PBE+D3 run on Mo5Ge3 (space group P63/mcm) finished: magnetic moment per atom = 0.00 μB per atom
optB88-vdW run on hexagonal lutetium manganite (space group P6₃cm) finished: magnetic moment per atom = 0.27 μB per atom
DFT-PBEsol run on orthorhombic holmium ferrite (remark: in its own antiferromagnetic order; 4f moments left out) finished: magnetic moment per atom = 0.00 μB per atom; vs observed: saturation moment per atom = 0.0082 μB (orthoferrite, in a saturating field, weak ferromagnetic moment of canted antiferromagnet)
r2SCAN+D4 run on perovskite potassium trifluoronickelate (space group Pm3̄m) (remark: in its own antiferromagnetic order) finished: magnetic moment per atom = 0.00 μB per atom
B3LYP run on CeCo₃B₂ (space group P6/mmm) finished: magnetic moment per atom = 0.05 μB per atom
r2SCAN+D3 run on K₃Cr₂P₃S₁₂ (space group P2₁/c) (remark: in its own antiferromagnetic order) finished: magnetic moment per atom = 0.00 μB per atom
r2SCAN0 run on BaMn₂P₂ (space group I4/mmm) (remark: in its own antiferromagnetic order) finished: magnetic moment per atom = 0.00 μB per atom
BEEF-vdW run on Eu2O2(SO4) (space group C2/c) finished: magnetic moment per atom = 1.33 μB per atom
PBE0 run on Ni₂MnIn (space group Fm3̄m) finished: magnetic moment per atom = 1.50 μB per atom; vs observed: saturation moment per atom = 1.085 μB (low-temperature magnetization)
PBE0 run on fcc Ca (space group Fm-3m) finished: magnetic moment per atom = 0.00 μB per atom
RPBE run on B19 TiPt (space group Pmma) finished: magnetic moment per atom = 0.00 μB per atom
vdW-DF2 run on A15 trichromium silicide finished: magnetic moment per atom = 0.00 μB per atom